Crystal, Symmetry, System, Functional, Remark, Result, lab value
Ga₃PAsSb, P3m1, -, PBE, -, average DOS within approximately ±0.4 eV of the Fermi level 0.043 states/eV per atom, -
MoS2, -, "sheet, two layers, turned 180°, S over a hollow", rev-vdW-DF2, -, VBM depth below vacuum 5.63 eV, -
Al2SeS, -, sheet, PBE+D3(BJ), doubtful, CBM depth below vacuum 4.01 eV, -
BaPbHfSnO₆, P4/mmm, 2 + 2 superlattice, SevenNet-0 (machine-learned potential), -, V/N 14.5 Å³ per atom, -
Ag2Li4BiSb, P4/nmm, 2 + 2 superlattice, PET-MAD-S 1.6 (machine-learned potential), "doubtful: the cells may differ in a second way, such as a distortion that only some of them made, so their differences needn't come from the stated change", enthalpy of formation -0.41 eV/atom, -
MoSeTe, -, "sheet, two layers, parallel, Te over Mo", HSE06, doubtful, VBM depth below vacuum 5.85 eV, -
FeCoNi₂B₄, Pmm2, 2 + 2 superlattice, LDA, -, V/N 7.6 Å³ per atom, -
W₂TiRuIr₄, Pmm2, 2 + 2 superlattice, PET-MAD-S 1.6 (machine-learned potential), -, V/N 14.7 Å³ per atom, -
tungsten disulfide, -, sheet, HSE06@PBE, -, theoretical minimum direct band gap 2.465 eV, -
SnSeTe, -, "sheet, two layers, parallel, Te over Te", LDA, -, theoretical Eg 0.00 eV, -
ZrTiN₂, P4/nmm, 2 + 2 superlattice, vdW-DF-cx, -, average DOS within approximately ±0.4 eV of the Fermi level 0.393 states/eV per atom, -
Mg2CdAs2, P-4m2, -, PBE+D3, -, enthalpy of formation -0.38 eV/atom, -
Al2SbAs, P-4m2, 3 + 3 superlattice, PBEsol, -, bulk modulus 62 GPa, -
Ni₂AgCuSn₄, P2/m, -, r2SCAN+rVV10, -, average DOS within approximately ±0.4 eV of the Fermi level 0.393 states/eV per atom, -
vanadium ditelluride, -, "sheet, two layers, parallel, Te over a hollow", LDA, -, total magnetic moment per atom 0.26 μB/atom, -
WSTe, -, "sheet, two layers, turned 180°, S over Te", PBE, doubtful: the gap is so narrow that the bands may be crossed or inverted, theoretical Eg 0.04 eV, -
Zn₄TeSeS₂, P4̄m2, 3 + 3 superlattice, PET-OMAD-S+D3(BJ) (machine-learned potential), -, enthalpy of formation -0.63 eV/atom, -
wurtzite indium antimonide, -, -, PBEsol, -, enthalpy of formation -0.07 eV/atom, InSb (F-43m): formation enthalpy = -30.5 kJ/mol (298.15 K)
Zn₃Cd₃S₂Se₂Te₂, Pc, 2 + 2 superlattice, PBE, -, mean nearest-neighbour (NN) distance of zinc for a coordination number of 4 2.527 angstrom; mean nearest-neighbour (NN) distance of cadmium for a coordination number of 4 2.696 angstrom, -
epsilon-dititanium nitride, P4₂/mnm, -, LAK, doubtful: it includes the strain energy of another functional's geometry, enthalpy of formation -1.35 eV/atom, formation enthalpy = -397.4 kJ/mol (handbook value quoted as experimental)
Ruddlesden–Popper Li₂SrNb₂O₇, I4/mmm, -, SevenNet-0 (machine-learned potential), -, V/N 12.4 Å³ per atom, volume = 11.76 Å³/atom (diffraction)
cadmium fluoride, -, "sheet, two layers, turned 180°, F over F", LDA, -, theoretical Eg 3.38 eV, -
CoRuO₃, R3c, -, PBE, not the ground state, average DOS within approximately ±0.4 eV of the Fermi level 1.001 states/eV per atom; spin polarization near the Fermi level -9.09 %, -
SnS2, -, "sheet, two layers, turned 180°, S over Sn", PBE+D3(BJ), -, CBM depth below vacuum 5.27 eV, -
ZrTaCP, P4/mmm, -, PBEsol, -, theoretical Eg 0.00 eV, -
indium monosulfide, -, sheet, optB88-vdW, -, CBM depth below vacuum 4.93 eV, -
FeNi₂, P6̄m2, -, PET-OMat-S (machine-learned potential), -, bulk modulus 164 GPa, -
MnNiSi, P63/mmc, -, PET-OMat-S (machine-learned potential), -, V/N 11.5 Å³ per atom, -
TaNb₃BiAsP₂, Pmm2, 1 + 1 superlattice, PET-OMAD-S (machine-learned potential), -, θD from the mean sound velocity 330.6 K, -
LiMg, P3̄m1, 4 + 4 superlattice, LAK, -, average DOS within approximately ±0.4 eV of the Fermi level 0.373 states/eV per atom, -
CdZnTeSe, R3m, -, PBEsol+D3(BJ), doubtful: it includes the strain energy of another functional's geometry, enthalpy of formation -0.40 eV/atom, -
Ga₂SeS, -, sheet, SevenNet-l3i5+D3(BJ) (machine-learned potential), -, enthalpy of formation -0.58 eV/atom, -